Simulation summary

MoAl$_4$ (Cm) by r2SCAN => current spin polarisation (positive for majority spin) 0.00 %, lowest intraband plasma frequency over all polarization directions 1.17 eV, free-carrier plasma frequency along the direction where it is highest 2.77 eV, product of bulk resistivity and electron mean free path 36.0 10⁻¹⁶ Ω m², ρ × λ (best axis) 22.3 10⁻¹⁶ Ω m², resistivity times electron mean free path along the axis where the product is largest 71.4 10⁻¹⁶ Ω m²
HfTe$_5$ (Cmcm) by r2SCAN+D4 => volume per atom 34.1 Å³ per atom; vs experiment: volume = 32.95 Å³/atom (diffraction)
LiLa(CN$_2$)$_2$ (P2$_1$/m) by HSE06, with r2SCAN's spin-orbit correction => calculated energy gap of the photodiode's absorbing layer 4.27 eV
Sn5Se6 (C2/m) by r2SCAN+rVV10 => bulk modulus B 45 GPa
ErAu$_2$In (Fm$\bar{3}$m) by r2SCAN, from the optical spectrum => conduction-electron plasma energy 6.61 eV
Cu$_2$Ga$_2$Te$_3$S (C2) by r2SCAN+rVV10 => formation energy from the elements -0.39 eV atom⁻¹
ZrPd$_3$In$_2$ (P$\bar{3}$m1) by r2SCAN => ρ 9.99 g/cm3, E$_{compound}$ − E$_{competing}$ phases 22 meV/atom, E$_{coh}$ 4.47 eV atom⁻¹, density of states at the Fermi energy 0.51 per eV per atom
spinel ZnIn$_2$O$_4$ by r2SCANh => ε(0) 10.1
RbScF$_4$(021) slab (Pmmn) by r2SCAN+rVV10 => specific surface energy 0.54 J/m^2
CrTi3Te6 (C2/m), wavelength: 633, thickness: 10 by r2SCAN => volume-normalized absorption cross-section of a small spherical particle in water, averaged over λ = 400–700 nm 14.3 μm² per μm³, volume-normalized absorption cross-section of a small spherical particle in water, averaged over λ = 700–1350 nm 7.3 μm² per μm³, imaginary part of the interband dielectric function averaged over 800–2500 nm 19.2
Ba$_2$N$_2$Br (C2/c) by r2SCAN => bulk modulus B 40 GPa
Ta$_2$S$_9$ (P$\bar{1}$) by Boltzmann equation in r2SCAN+rVV10 => proportion of κ$_L$ due to wave-like phonon tunnelling at 300 K (Boltzmann equation, r2SCAN) 4.81 %, ratio of largest to smallest principal lattice thermal conductivity at 300 K from the phonon Boltzmann equation at the r²SCAN level 8.78, smallest eigenvalue of the κ$_L$ tensor at 300 K (r2SCAN-BTE) 0.80 W m⁻¹ K⁻¹, r2SCAN Boltzmann-equation mean phonon linewidth relative to frequency at 300 K 1.73 %, Tr(κ$_L$)/3 at 300 K from DFT (r2SCAN) and the Boltzmann transport equation 3.01 W m⁻¹ K⁻¹
Ru$_2$Al$_3$ (P$\bar{3}$m1) by r2SCAN => net spin moment 0.00 μ_B/atom
HfSBr (R3m), wavelength: 633, thickness: 10 by r2SCAN, for the best-conducting or the mean polarisation => ħω_p of the lowest plasmon (most conductive polarisation or polarisation average) 1.15 eV, photon energy at which the interband ε$_2$ reaches 1 for the best-conducting or the mean polarization 2.31 eV
LaGaTe2 (Pmc21) by r2SCAN+rVV10 => net spin moment 0.00 μ_B/atom
LiAg$_6$F$_{12}$ (R$\bar{3}$) by r2SCAN (remark: the magnetic order is undecided) => net spin moment 0.26 μ_B/atom
Mg3MoO6 (R3) by r2SCANh => high-frequency dielectric constant ε$_∞$ 4.01, lowest zone-centre optical mode frequency 206 1/cm, highest Γ-point phonon frequency including LO–TO splitting 834 1/cm
Sc$_2$GeO$_2$ (I4/mmm) by r2SCAN+rVV10 => net spin moment 0.00 μ_B/atom
NaCu(SO$_4$)F (C2/c), element: O, hole: whole by r2SCAN+U, with a whole hole => first-inflection energy of the O 1s absorption edge in r2SCAN with a Hubbard U 531.1 eV, photon energy of the first O 1s absorption maximum in r2SCAN with a Hubbard U 531.52 eV, σ$_{abs}$ at the first O K-edge peak (r2SCAN+U) 0.17 Mb, position of the most intense O K-edge XANES peak (r2SCAN+U) 536.5 eV
Rb4Ni3F10 (I4/mmm) by r2SCAN+U => formation energy from the elements -2.69 eV atom⁻¹
Y$_3$GaO (Pnma), wavelength: 555, thickness: 200 by r2SCAN, for the best-conducting or the mean polarisation (remark: above a zero of ε1 at 0.58 eV that is too damped to count) => ħω_p of the lowest plasmon (most conductive polarisation or polarisation average) 13.13 eV
Ag$_2$ZrTeO$_6$ (R$\bar{3}$) by PBE0 => net spin moment 0.00 μ_B/atom
MgZn$_4$Te$_5$ (I$\bar{4}$), temperature: 300 by r2SCAN+rVV10 => LTC in the direction of easiest heat flow at 300 K from the phonon Boltzmann equation at the r2SCAN level 14.59 W m⁻¹ K⁻¹, isotopically pure average lattice thermal conductivity at 300 K (r2SCAN, BTE) 14.80 W m⁻¹ K⁻¹, four-phonon scattering fraction for heat-carrying modes at 300 K from the Boltzmann transport equation with r2SCAN 21.1 %, phonon mean free path at 50% cumulative lattice thermal conductivity at 300 K (BTE, r2SCAN) 485.6 nm, lattice thermal conductivity along the a axis at 300 K from the Boltzmann transport equation with r2SCAN 14.59 W m⁻¹ K⁻¹, BTE-calculated b-direction phonon thermal conductivity κ$_{ph}$ at 300 K in r2SCAN 14.59 W m⁻¹ K⁻¹
LaBiO3 (R3c) by HSE06, with r2SCAN's spin-orbit correction => calculated energy gap of the photodiode's absorbing layer 3.93 eV